Computed values

Formula & Space group & Case & Functional & Remark & Cell volume per atom [Å^3/atom] & experimental value \\
\hline
monoclinic PdSiS$_3$ & C2/m & uniaxial strain ∥ [010]: -0.75% & DFT-LDA & - & 19 & - \\
gold & - & uniaxial strain ∥ [111]: +0.75% & r2SCAN+D4 & doubtful: the k-mesh, or the interpolation on it, may be too coarse & 17 & unstrained Au (Fm-3m): volume 16.88 Å³/atom (293 K, diffraction) \\
cubic NaSrAlH$_6$ & F$\bar{4}$3m & - & r2SCANh & - & 11 & - \\
orthorhombic iridium monosilicide & - & - & DFT-LDA & - & 14 & volume 13.99 Å³/atom (diffraction) \\
rhombohedral Hg$_5$SSe$_4$ & R3m & - & PET-OMAD-S (machine-learned potential) & - & 28 & - \\
Ta2GaC MAX phase & P63/mmc & +2.4% biaxial strain in the (0001) plane & MS-PBEl & - & 15 & - \\
tetragonal LuAu$_2$Si$_2$ & I4/mmm & - & TM & - & 18 & - \\
orthorhombic PtRh$_2$Zn & Cmmm & - & DFT (r2SCAN) & - & 14 & - \\
tetragonal WIrCu & P4/nmm & - & DFT (PBEsol) & - & 14 & - \\
cubic NbNiAl & F$\bar{4}$3m & - & MACE-MPA-0 (machine-learned potential) & - & 16 & - \\
orthorhombic AgNbWAl$_9$ & Fmm2 & - & PET-OMAD-S (machine-learned potential) & - & 16 & - \\
monoclinic Cd$_3$Au$_3$Ag$_2$ & C2/m & - & DFT (PBEsol) & doubtful: two programs disagree under PBEsol & 18 & - \\
monoclinic Ta$_2$VFeCo$_2$ & C2/m & - & WC & - & 13 & - \\
monoclinic GeCu$_2$O$_4$ & C2/c & uniaxial strain ∥ [100]: +2.4% & DFT (PBEsol) & - & 11 & - \\
PdTeSe & P21/c & -0.8% uniaxial strain along [010] & r2SCAN+rVV10 & - & 23 & - \\
trigonal MoSi$_5$C$_6$ & P3m1 & - & MS-PBEl & - & 11 & - \\
monoclinic B$_3$AlSb$_4$ & Pm & - & DFT (r2SCAN) & - & 21 & - \\
Ti3Fe2Ga3 & P-62m & - & MACE-MPA-0 (machine-learned potential) & - & 14 & - \\
Sr2YAgTe4 & P2/m & - & SevenNet-l3i5 (machine-learned potential) & - & 33 & - \\
tetragonal Nb$_2$Pb & I4/mmm & - & DFT (PBEsol) & - & 19 & - \\
Nb2GaC MAX phase & P63/mmc & +1.6% biaxial strain in the (10-10) plane & DFT (PBEsol) & - & 14 & - \\
L21 ScCo$_2$Sn & - & -1.5% (001) biaxial strain & PET-OMat-S (machine-learned potential) & - & 15 & unstrained ScCo2Sn (Fm-3m): volume 14.81 Å³/atom (diffraction) \\
InGaNAs & P3m1 & - & BEEF-vdW & - & 20 & - \\
Ga2B3As3Sb2 & Imm2 & - & PET-MAD-S 1.6 (machine-learned potential) & - & 19 & - \\
monoclinic diindium trioxide & C2/m & - & hybrid DFT (HSE06) & - & 12 & In2O3 (R-3c): volume 12.61 Å³/atom (diffraction) \\
tetragonal NaBeP & P4/nmm & - & DFT (PBEsol) & - & 16 & - \\
CrB-type yttrium monosilicide & - & uniaxial strain ∥ [010]: -3% & DFT (r2SCAN) & - & 21 & - \\
trigonal ZnAt$_2$ & P$\bar{3}$m1 & - & PET-MAD-S 1.6+D3(BJ) (machine-learned potential) & - & 33 & - \\
orthorhombic Ga$_4$PAs$_3$ & Amm2 & - & PET-OMat-S (machine-learned potential) & - & 23 & - \\
MoO3 & Pnna & - & r2SCAN+SOC & - & 14 & MoO3 (Pnma): volume 12.68 Å³/atom (293 K, diffraction) \\
Fr4ZnAsP & R3m & - & hybrid DFT (HSE06) & - & 47 & - \\
rhombohedral SiGe$_7$ & R3 & - & GFN1-xTB (tight binding) & - & 22 & - \\